Q: What does PBE give for cubic SrF2 (space group Fm-3m)?
A: The calculated smallest direct gap is 7.139 eV.

Q: What does LDA give for GaAlAs2 (space group P3m1) (+3.6% uniaxial strain along [0001])?
A: The calculated smallest direct gap is 0.382 eV.

Task: estimate the TPSS result for trigonal CaGaSiH (space group #156).
Answer: calculated smallest direct gap 1.395 eV

Task: estimate the r2SCAN result for rhombohedral ordered In$_{0.5}$Ga$_{0.5}$N (space group #160) (uniaxially strained by +0.5% along [0001]).
Answer: calculated smallest direct gap 0.532 eV
Experiment gives In0.5Ga0.5N (alloy, wurtzite, P63mc) a band gap of 1.75 eV (film, 295 K, optical absorption).

Q: What does GW (G₀W₀@PBE) give for zincblende silicon carbide (at p = 10 GPa)?
A: The calculated smallest direct gap is 5.687 eV.
As measured, SiC (cubic, F-43m) at ambient pressure has a smallest direct gap of 6.0 eV (300 K).

Task: estimate the HSE06@PBE result for Cs2NaYBr6 (space group Fm-3m) (on the lattice of Cs2NaYCl6).
Answer: calculated smallest direct gap 5.492 eV

Task: estimate the GW (G₀W₀@PBE) result for rhombohedral RbICl$_2$ (rubidium dichloroiodide) (space group #166).
Answer: calculated smallest direct gap 4.647 eV

Q: What does HSE06 give for wurtzite zinc sulfide (space group #186) (at p = 8 GPa)?
A: The calculated smallest direct gap is 3.954 eV.
In experiments on ZnS (P63mc) at ambient pressure, the band gap is 3.87 eV.